DFT results

formula	symmetry	system	method	remark	result	experiment
tetragonal SRO	I4/mcm, tetragonal	-	PBE	-	density of states within about 0.2 eV of the Fermi level 0.518 states/eV per atom; spin polarisation near the Fermi level -20.84 %; largest spin moment on one atom 1.054 μB	SrRuO3 (Pnma): ordered moment = 1.4 μB (for Ru, neutron powder diffraction)
HgCoAsBr	P3m1, trigonal	-	MS2	doubtful	density of states within about 0.2 eV of the Fermi level 0.372 states/eV per atom	-
ScInO$_{3}$	R3m, rhombohedral	-	PBE	doubtful	density of states within about 0.2 eV of the Fermi level 0.073 states/eV per atom	-
CuGaInO$_{4}$	R3m, rhombohedral	-	revPBE	-	density of states within about 0.2 eV of the Fermi level 0.798 states/eV per atom; largest spin moment on one atom 0.000 μB	-
CuSc$_{2}$SiN$_{4}$	P$\bar{6}$m2, hexagonal	-	LDA	-	density of states within about 0.2 eV of the Fermi level 0.491 states/eV per atom	-
Hf2Ti3N5	C2/m	+2% biaxial strain in the (001) plane	r²SCAN	doubtful: the average over energy may be far from the value at the Fermi level itself, and can even change the other way	density of states within about 0.2 eV of the Fermi level 0.406 states/eV per atom	-
NaTl-type CdLi	-	-	PBE	-	density of states within about 0.2 eV of the Fermi level 0.341 states/eV per atom; mean Fermi velocity 10.12 10⁵ m/s	-
Nb$_{3}$C$_{2}$	P6$_{3}$/mmc, hexagonal	-	PBE	-	density of states within about 0.2 eV of the Fermi level 0.686 states/eV per atom	-
Ta$_{2}$S$_{5}$	P2/m, monoclinic	pressurized to 3 GPa	r2SCAN+rVV10	-	density of states within about 0.2 eV of the Fermi level 0.469 states/eV per atom	-
MnAs	Pnma	-	PBEsol	-	density of states within about 0.2 eV of the Fermi level 0.552 states/eV per atom; spin polarisation near the Fermi level -35.89 %; largest spin moment on one atom 1.678 μB	MnAs (P63/mmc): ordered moment = 3.3 μB (for Mn, at 4 K, by neutron diffraction)
Fe$_{5}$Pt	P4/mmm, tetragonal	-	PBE	-	density of states within about 0.2 eV of the Fermi level 0.882 states/eV per atom; spin polarisation near the Fermi level -45.31 %; largest spin moment on one atom 2.831 μB	-
ordered CdSe$_{0.25}$Te$_{0.75}$	R$\bar{3}$m, rhombohedral	-	PBE	doubtful	density of states within about 0.2 eV of the Fermi level 0.371 states/eV per atom	-
AlMo$_{2}$Ru	Fm$\bar{3}$m, cubic	keeping the RuCo$_{2}$Al lattice	PBEsol	-	density of states within about 0.2 eV of the Fermi level 0.940 states/eV per atom; mean Fermi velocity 4.392 10⁵ m/s; Drude plasma energy (mean over directions) 7.139 eV; resistivity times mean free path, ρλ (mean over directions) 5.260 10⁻¹⁶ Ω m²	-
TlAuAsCl	P3m1, trigonal	pressurized to 3 GPa	optB88-vdW	-	density of states within about 0.2 eV of the Fermi level 0.642 states/eV per atom	-
eta2-AlCu	C2/m	-2.4% biaxial strain in the (100) plane	PBE	-	density of states within about 0.2 eV of the Fermi level 0.214 states/eV per atom; energy relative to the unstrained cell 12.97 meV/atom; mean in-plane stress, positive in tension -5.997 GPa	-
RuNi2	Amm2	-	MS2	-	density of states within about 0.2 eV of the Fermi level 1.339 states/eV per atom	-